[PBE0@PBE] ordered In₀.₅Ga₀.₅N, (112̄0)-oriented film, ~8 Å thick, indexed on the ordered crystal's axes, outermost In replaced by Al: calculated minimum vertical band gap = 2.854 eV
[HSE06@PBE] Li2PtF6 in P42/mnm, (001) surface, 13.7 Å film: calculated minimum vertical band gap = 4.630 eV
[LDA] (001)-oriented rutile-type zinc fluoride surface, 6.3 Å thin film: calculated minimum vertical band gap = 4.431 eV [measured: bulk ZnF2 (P42/mnm): band gap 7.0 eV]
[HSE06@PBE] 1T-tin diselenide, 2D sheet, 3-layer slab: calculated minimum vertical band gap = 1.519 eV [measured: bulk SnSe2 (CdI2 type, P-3m1): smallest direct gap 1.62 eV (single crystal, 300 K, forbidden direct transitions, optical absorption edge)]
[PBE] MgAu2TiGe2 in R3m, (11-20) surface, 4.3 Å film: calculated minimum vertical band gap = 0.263 eV
[LDA] SnSSe in C2/m, No. 12, 2D sheet, 2-layer slab: calculated minimum vertical band gap = 0.894 eV
[HSE06@PBE] (112̄0)-oriented ordered Ge₀.₂₅Si₀.₇₅ surface in R3m, No. 160, H-passivated thin film, t = 5.9 Å: calculated minimum vertical band gap = 2.150 eV
[PBEsol] (110)-oriented B2 cesium iodide surface, 12.7 Å thin film: calculated minimum vertical band gap = 3.478 eV [measured: bulk CsI (Pm-3m): band gap 6.2 eV]
[r2SCAN] WSeTe in P6₃mc, No. 186: calculated minimum vertical band gap = 1.299 eV
[vdW-DF-cx] SrBi2O6 in P-31m, (11-20) surface, 11.1 Å film: calculated minimum vertical band gap = 0.907 eV
[PBE0@PBE] AlTaO4 in Pbcn, (010) surface, 17.1 Å film: calculated minimum vertical band gap = 5.891 eV
[HSE06@PBE] (010)-oriented ordered Ge₀.₅Si₀.₅O₂ surface in P2₁/c, No. 14, 4.4 Å thin film: calculated minimum vertical band gap = 4.822 eV
[PBE] (112̄0)-oriented MgBeO₂ surface in P3m1, No. 156, 10.5 Å thin film: calculated minimum vertical band gap = 3.497 eV
[HSE06@PBE] (100)-oriented bismuth phosphate surface in Cmcm, No. 63, 10.5 Å thin film: calculated minimum vertical band gap = 4.974 eV
[HSE03] rocksalt lead telluride: calculated minimum vertical band gap = 0.896 eV [measured: smallest direct gap 0.32 eV (rocksalt, 300 K, direct)]
[HSE06] zinc-blende BP in F-43m, (110) surface, 8.0 Å film: calculated minimum vertical band gap = 2.028 eV [measured: BP (F-43m): smallest direct gap 4.25 eV (film, photo- and electroreflectance)]
[PBEsol] (101̄0)-oriented Sc₂InAl₃N₆ surface in P31m, No. 157, 9.8 Å thin film: calculated minimum vertical band gap = 2.117 eV
[HSE06@PBE] (010)-oriented ordered Al₀.₂₅Ga₀.₇₅As surface in Cm, No. 8, 7.9 Å thin film: calculated minimum vertical band gap = 2.325 eV [measured: Al0.25Ga0.75As (alloy, F-43m): band gap 1.81 eV (film, 300 K, direct, reflectivity)]
[HSE06@PBE] ordered Hf₀.₅Zr₀.₅O₂ in I4₁/a, No. 88: calculated minimum vertical band gap = 6.280 eV
[HSEsol] (112̄0)-oriented delafossite silver indium oxide surface, 6.6 Å thin film: calculated minimum vertical band gap = 1.745 eV [measured: bulk AgInO2 (3-layer polytype, R-3m): smallest direct gap 3.0 eV (powder, diffuse reflectance)]
[r2SCAN] (010)-oriented ScGaAlN₃ surface in Imm2, No. 44, 8.7 Å thin film: calculated minimum vertical band gap = 2.390 eV
[PBEsol] CdSiN2 in R3m, (11-20) surface, 4.7 Å film: calculated minimum vertical band gap = 0.949 eV
[HSE06@PBE] (010)-oriented In₂AlPAs₂ surface in Imm2, No. 44, 6.2 Å thin film: calculated minimum vertical band gap = 1.598 eV
[HSE06@PBE] tungsten trisulfide in P4/ncc, No. 130, 2D sheet, 2-layer slab: calculated minimum vertical band gap = 1.576 eV
[HSE06@PBE] zinc-blende ZnSe in F-43m, (110) surface, 10.0 Å film: calculated minimum vertical band gap = 2.765 eV [measured: bulk ZnSe (cubic, F-43m): band gap 2.8 eV]
[r²SCAN+D3(BJ)] ZnI2 in P42/nmc: calculated minimum vertical band gap = 2.906 eV [measured: ZnI2 (I41/acd): band gap 4.75 eV]
[PBE] PbSnBr₆ in R3, No. 146, 2D sheet, 1 ML: calculated minimum vertical band gap = 1.841 eV
[LDA] lead metavanadate in C2/m, No. 12, 2D sheet, 2-layer slab: calculated minimum vertical band gap = 1.937 eV [measured: bulk PbV2O6 (Pnma): band gap 2.6 eV]
[r²SCAN+rVV10] ordered InSe₀.₇₅S₀.₂₅ in Cm, No. 8, 2D sheet, 2-layer slab: calculated minimum vertical band gap = 1.579 eV
[HSE06@PBE] MgC2 in I4/mmm, (001) surface, 8.4 Å film: calculated minimum vertical band gap = 4.059 eV
[HSE06@PBE] (010)-oriented ordered Mg₀.₆Zn₀.₄O surface in Immm, No. 71, 8.6 Å thin film: calculated minimum vertical band gap = 4.030 eV
[HSE06@PBE] In2GaAl2P5 in Cm: calculated minimum vertical band gap = 2.464 eV